Computed values

crystal  space group  system  functional  calculated band gap [eV]  experimental value
CdTe  -  (10-10) film, about 12 Å thick, with S for the outermost Te  DFT (LDA)  0.9  -
Nb2AsP  Imm2  (100) surface, 5.1 Å film  WC  0.0  -
InGa2As3  P3m1  -  vdW-DF-cx  0.0  -
LaZnSbO  -  (100) film, about 8 Å thick (on the ordered crystal's own axes), with P for the outermost Sb  hybrid DFT (HSE06)  1.4  -
HfSnO4  P-4m2  -  DFT (PBEsol)  1.7  -
fluorite-type lutetium dihydride  Fm-3m  -  DFT (r2SCAN)  0.0  band gap 0 eV (cubic fluorite, metallic, no gap)
LiCo2GaO4 (010) surface  C2/m  slab thickness = 4.2 Å  r2SCAN+rVV10  0.0  -
Li3SbS3 (lithium thioantimonate(III))  R-3  -  HSE03  2.6  -
1T-stannic selenide  -  freestanding sheet, 1-layer-thick film  DFT (LDA)  0.6  bulk SnSe2 (CdI2 type (C6), P-3m1): band gap 1.0 eV (indirect)
Ba2AlNbO6 (barium aluminum niobate)  P4/mmm  -  DFT (PBEsol)  0.4  -
hexagonal lanthanum sesquioxide (0001) surface  P-3m1  slab thickness = 6.0 Å  HSE06@PBE  5.4  bulk La2O3 (P-3m1): band gap 5.7 eV
Na4Zn4SiCSe2  I4mm  -  HSE06@PBE  1.5  -
NaLi2H3  P-3m1  (10-10) surface, 10.5 Å film  DFT (PBEsol)  2.2  -
SnGe2SiO8  Pm  -  DFT (PBEsol)  1.7  -
PbSnO2  -  freestanding sheet  DFT (PBEsol)  2.4  -
Cu3TaSe2S2  Cmm2  -  HSEsol  2.6  -
Rb2SnO2 (100) surface  P212121  slab thickness = 5.9 Å  HSE06+D3(BJ)  2.6  -
ordered Sn0.5Si0.5O2 (010) surface  Cmmm  slab thickness = 6.5 Å  HSE06@PBE  3.2  -
Lu2Pd2In (100) surface  P4/mbm  slab thickness = 11.3 Å  DFT (PBEsol)  0.0  -
AgGaO2 (silver gallate)  P3m1  -  DFT (LDA)  0.0  AgGaO2 (β, cristobalite type): band gap 2.18 eV
ordered W0.5Mo0.5O3  Pm  freestanding sheet, 1-layer-thick film  DFT (LDA)  1.1  -
PbSnSSe  R3m  (11-20) surface, 6.3 Å film  GLLB-SC  0.7  -
Cd2ZnS2Se  Imm2  -  hybrid DFT (HSE06)  2.2  -
NiPt  -  film, in (110) orientation,, parent-cubic {100} orientation, thickness of about 8 Å, with replacement of the outermost platinum by gold  DFT (PBEsol)  0.0  -
Janus PtSSe  -  -  MS2  0.0  -
In3Al2P3As2  Cm  -  HSE06@PBE  1.5  -
SnGeSi4 (11-20) surface  P3m1  H-passivated thin film, t = 6.1 Å  DFT (r2SCAN)  1.7  -
ordered W0.5Mo0.5S2  C2/m  -  PBE+D3(BJ)  0.8  W0.5Mo0.5S2 (alloy, P63/mmc): band gap 1.4 eV (photoluminescence at ambient conditions)
chalcopyrite AISe (110) surface  -  slab thickness = 6.4 Å  HSEsol  2.2  bulk AgInSe2 (I-42d): band gap 1.18 eV
luzonite-type In0.25Ga0.75N  -  -  PBE0  2.7  In0.25Ga0.75N (alloy, P63mc): band gap 2.55 eV (film, 105 nm, 295 K, optical transmission)
Ag3Zn  -  film, in (111) orientation,, approximately 9 Å thick, with Sn on the outermost Ag sites  DFT (PBEsol)  0.0  -
MnP (manganese monophosphide)  -  film, in (100) orientation,, approximately 8 Å thick, with Te on the outermost P sites  DFT (PBEsol)  0.0  -